Simulation summary

- ordered In0.5Ga0.5P0.5As0.5 (Pmc21, #26): r2SCAN volume 24.1 Å³/atom
- In2PBi (R3m, #160): PBEsol volume 31.0 Å³/atom
- Y4InCu3 (Im-3m, #229): r2SCAN volume 22.6 Å³/atom
- ordered Hf0.5Zr0.5AlN2 (P2/m, #10): PET-OMat-S (machine-learned potential) volume 10.5 Å³/atom
- BAs (P63/mmc, #194): LDA volume 17.6 Å³/atom [observed: BAs (F-43m): volume = 13.63 Å³/atom (diffraction)]
- TlGaTeS (R3m): PBEsol+D3(BJ)-ATM volume 26.0 Å³/atom
- TlGaTeSe (Ima2, #46): SevenNet-l3i5 (machine-learned potential) volume 30.3 Å³/atom
- HfSSe (P3m1, #156): PET-MAD-S 1.6+D3(BJ) (machine-learned potential) volume 23.6 Å³/atom
- TiO2 (P6222): Buckingham (force field) volume 21.4 Å³/atom [observed: TiO2 (P42/mnm): volume = 10.41 Å³/atom (diffraction)]
- sphalerite (ZnS): PET-OMat-S (machine-learned potential) volume 20.2 Å³/atom [observed: volume = 20.51 Å³/atom (diffraction)]
- SrCo2As2 (I4/mmm, #139): CHGNet 0.3.0 (machine-learned potential) volume 18.5 Å³/atom
- AlSb (F-43m, #216): PET-MAD-S 1.6 (machine-learned potential) volume 29.6 Å³/atom [observed: volume = 28.86 Å³/atom (diffraction)]
- HfO2 (P42/nmc): MACE-MPA-0+D3(BJ) (machine-learned potential) volume 11.0 Å³/atom [observed: HfO2 (P21/c): volume = 11.53 Å³/atom (diffraction)]
- Mg2Be4P3N (Cm, #8): PBEsol volume 12.6 Å³/atom
- TiNbN2 (I41/amd, #141): r2SCAN volume 10.2 Å³/atom
- chalcopyrite CdSnAs2: PET-MAD-S 1.6+D3(BJ) (machine-learned potential) volume 27.9 Å³/atom
- VMoCo2Si2 (Pmn21, #31): PBEsol volume 12.0 Å³/atom
- GaAlNAs (P3m1, #156): PBEsol volume 16.0 Å³/atom
- t-ZrO2: SevenNet-0+D3(BJ) (machine-learned potential) volume 11.5 Å³/atom [observed: volume = 11.13 Å³/atom (diffraction)]
- SbBN2 (R3m, #160): PBEsol volume 10.6 Å³/atom
- FeCoNi2 (Pmmm): MACE-MPA-0 (machine-learned potential) volume 11.2 Å³/atom
- ordered Al0.75In0.25P0.25As0.75 (Pmm2, #25): GFN1-xTB (tight binding) volume 22.5 Å³/atom
- ZrSn2S6 (C2/m, #12): LDA volume 21.4 Å³/atom
- NbPSe (C2/m): PBEsol volume 17.0 Å³/atom [observed: NbPSe (Immm): volume = 17.15 Å³/atom (diffraction)]